When unstrained BN (F-43m) is measured, the volume is 5.91 Å³/atom (diffraction). PBE+D3 predicts that c-BN ((110) plane strained biaxially by +2%) has an average volume per atom of 6.1 Å³/atom.